r2SCAN meta-GGA predicts that HgCsBr3 in Pm-3m (-2% strain applied along the [111] axis) has a volume of 35.1 Å³ per atom. In the lab, unstrained HgCsBr3 (Pm-3m) shows a volume of 38.42 Å³/atom (diffraction).
rev-vdW-DF2 gives CrNaO2 in C2/m a calculated energy gap of 1.43 eV.